First-principles data

We ran PBE+D3(BJ) on W₃TiSe₄Te₄ (space group Pmm2) and found that its formation energy is -0.41 eV/atom.
We ran PBE+D3(BJ) on ScTaCl8 (space group P2) (+2% biaxial strain in the (001) plane) and found that its lowest optical phonon at the zone centre (negative if imaginary) is 38.95 cm⁻¹ and its mean electronic relative permittivity is 3.411.
When Ti₅Sn₃ (space group P6₃/mcm) is calculated with PBE, the volume is 19.2 Å³/atom. As measured, it has a volume of 19.13 Å³/atom (diffraction).
We ran LAK on Fe₂Sb (space group P4/nmm) and found that its net magnetic moment is 1.85 μB/atom.
When KCuSeO₆ (space group P312) (at 12 GPa) is calculated with PBE (remark: doubtful), the hole mass (harmonic mean over directions) is 3.297 m_e.
When Li₂MnO₂ (space group Immm) is calculated with HSE06 (remark: not the ground state), the largest spin moment on one atom is 2.590 μB.
We ran PBE on In2Al2PSbAs2 (space group C2) (remark: without LO-TO splitting) and found that its highest zone-center phonon frequency is 394 cm-1.
When MoCo (space group P4/mmm) is calculated with PET-OMat-S (machine-learned potential), the formation energy is 0.15 eV/atom.